Formula  Symmetry  System  expt.  Method  Remark  Result
GaPd3Ca2  R-3m, #166  -  -  r²SCAN  -  density of states within about 0.2 eV of the Fermi level 0.397 states/eV per atom
AlB2-type CaSi2  -  -  -  r²SCAN  -  density of states within about 0.4 eV of the Fermi level 0.467 states/eV per atom; Drude plasma energy (mean over directions) 6.241 eV; Drude plasma energy (in the basal plane) 7.156 eV; resistivity times mean free path, ρλ (mean over directions) 10.11 10⁻¹⁶ Ω m²; resistivity times mean free path, ρλ (in the basal plane) 7.856 10⁻¹⁶ Ω m²
CdB2O4  Cccm, #66  -  -  HSE06  -  elastic Debye temperature 522.0 K
CdBaO2  Pnma, #62  -  -  r2SCAN+D4  -  lowest optical phonon at the zone centre (negative if imaginary) 51.63 cm⁻¹; mean electronic relative permittivity 4.649; long-wavelength refractive index (mean over directions) 2.156
Zn2BeMgS4  P3m1, #156  -  -  HSE06  -  lattice constant a 3.772 Å; lattice constant c 12.47 Å; density 3.158 g/cm³; mean distance to the nearest neighbour 2.270 Å
half-Heusler RhTiSb  -  -  -  r²SCAN  -  volume 19.0 Å³/atom
BiScLu2O6  R3, #146  -  -  DSH  -  calculated smallest direct gap 4.834 eV
SrBa3AsSbBr2  Pm, #6  -  -  GGA-PBEsol  -  volume 37.6 Å³/atom
rutile TiO2  P42/mnm  -  band gap 3.05 eV (rutile, crystalline)  HSE06  -  calculated band gap 3.36 eV
GaHf2N  R-3m, #166  -  -  GGA-PBEsol  -  volume 15.1 Å³/atom
Hg3ZnS3Te  Pmn21, #31  -  -  r²SCAN  -  density 7.016 g/cm³; mean distance to the nearest neighbour 2.465 Å; lattice constant a 8.328 Å; lattice constant b 7.359 Å; lattice constant c 6.881 Å; mean distance from the Zn site to its 4 nearest neighbours 2.421 Å
SnSrC  P4/nmm, #129  -  -  r²SCAN  doubtful  phonon-limited resistivity at 300 K 42.1 μΩ cm
paramontroseite VO2  Pnma  -  -  PBEsol+DMFT  -  largest lasting moment of a d shell in the paramagnet 0.697 μB; largest instantaneous moment of a d shell 1.585 μB; mass enhancement of the quasiparticles 2.083
Al3InN3P  P3m1, #156  -  -  SevenNet-l3i5 (machine-learned potential)  -  lowest optical phonon at the zone centre (negative if imaginary) 78.93 cm⁻¹
KAgRbIrH6  F-43m  -  -  PET-OMat-S+D3(BJ) (machine-learned potential)  without LO-TO splitting  highest zone-center phonon frequency 2243 cm-1
Ag2Au2SnPbO4  C2  -  -  HSE06  -  calculated band gap 1.56 eV
AlSiTe3  C2/m  on the lattice of InSiTe3  -  HSE06  -  calculated smallest direct gap 1.819 eV
Ta2Se3  P21/m  +1.2% biaxial strain in the (100) plane  -  MACE-MPA-0 (machine-learned potential)  without LO-TO splitting  highest zone-center phonon frequency 239 cm-1
V2ZrS3Se3  P3m1, #156  -  -  r2SCAN+D3(BJ)  -  density 4.694 g/cm³; mean distance to the nearest neighbour 2.489 Å; lattice constant a 3.486 Å; lattice constant c 17.69 Å; mean distance from the V site to its 6 nearest neighbours 2.485 Å
CuAgAu2  P4/mmm, #123  -  -  HSE12s  -  calculated band gap 0.00 eV
WMoSi2  P21/m  -  -  GGA-PBEsol  doubtful  electron-phonon coupling constant λ 0.101; electrons' mean free path at 300 K 27.10 nm
CdZn3Sr2O6  C2, #5  -  -  AM05  -  volume 13.0 Å³/atom
ZnHg2PbS4  I-42m, #121  -  -  WC  doubtful: it includes the strain energy of another functional's geometry  formation energy -0.36 eV/atom
Ag2O3  Fdd2, #43  -3% (100) biaxial strain, out-of-plane dimension fixed  -  optB88-vdW  doubtful: it relaxed to a cell whose proportions differ from the given one's by over 8%  energy relative to the unstrained cell 17.03 meV/atom; mean in-plane stress, positive in tension -7.635 GPa
Al3Cu2CoCa3Sr3  Cm, #8  -  -  HSE03+SOC  -  volume 31.2 Å³/atom
InPd  P63/mmc  -  InPd (Pm-3m): formation enthalpy -122.8 kJ/mol (powder, 320 K, liquid-tin solution calorimetry)  GGA-PBEsol  -  formation energy -0.43 eV/atom
GaKSiSeS3  P1, #1  -  -  GGA-PBEsol  -  lowest optical phonon at the zone centre (negative if imaginary) 50.00 cm⁻¹; mean electronic relative permittivity 4.766; long-wavelength refractive index (mean over directions) 2.183
Al2RbCsS4  C2, #5  -1% uniaxial strain parallel to [010]  -  GGA-PBEsol  -  lowest optical phonon at the zone centre (negative if imaginary) 32.91 cm⁻¹; mean electronic relative permittivity 3.599; long-wavelength refractive index (mean over directions) 1.897
V2Cu3O8  P-1, #2  -  volume 11.98 Å³/atom (diffraction)  CHGNet 0.3.0 (machine-learned potential)  -  volume 13.2 Å³/atom
CuMgAgSe2  P2/c, #13  -  -  GGA-PBEsol  -  volume 21.2 Å³/atom
CdSr2H6  Fm-3m, #225  -  -  LDA  doubtful  mean electronic relative permittivity 6.700; long-wavelength refractive index (mean over directions) 2.588
ZrScGe2As2  P4mm, #99  -  -  GGA-PBEsol  without LO-TO splitting  highest zone-center phonon frequency 254 cm-1